DFT results

Compound	Symmetry	Theory	Average volume per atom [Å³ per atom]	measured
orthorhombic CaMg$_7$Zn$_5$	Imm2	r²SCAN	19.4	-
monoclinic Au$_3$ClCs$_6$F$_2$	C2/m	r2SCAN+rVV10	35.9	-
orthorhombic Na$_2$O$_4$U	Cmmm	r²SCAN	16.1	Na2O4U (Pccn): volume 14.49 Å³/atom (diffraction)
monoclinic BCl$_5$Na$_2$	Cm	r2SCAN+rVV10	26.0	-
trigonal Br$_6$KNaTc	P$\bar{3}$1c	r2SCAN+rVV10	32.4	-
monoclinic LiO$_4$Pu	P2$_1$/c	r2SCAN+U	12.9	-
orthorhombic CaGa$_3$La	Cmcm	r²SCAN	24.9	-
triclinic Ag$_9$NO$_{11}$Si$_2$	P1	r²SCAN	13.9	-
triclinic AgC$_2$O$_6$Pd	P$\bar{1}$	r²SCAN	11.2	-
triclinic MgO$_{10}$Te$_2$V$_2$	P$\bar{1}$	r²SCAN	12.1	-
orthorhombic P$_{14}$PbZn	Pnma	r²SCAN	21.4	-
tetragonal ordered Ba$_{2.5}$Ca$_{0.5}$Mg$_2$	P4/mmm	r²SCAN	44.6	-
monoclinic AuO$_2$Pd	C2/m	r²SCAN	13.9	-
orthorhombic Ce$_2$CuKS$_4$	Cmcm	r²SCAN	25.2	-
Y4NpS5	I4/mmm	r²SCAN	21.3	-
orthorhombic LiO$_8$Pa$_2$Ta	Cmmm	r²SCAN	13.6	-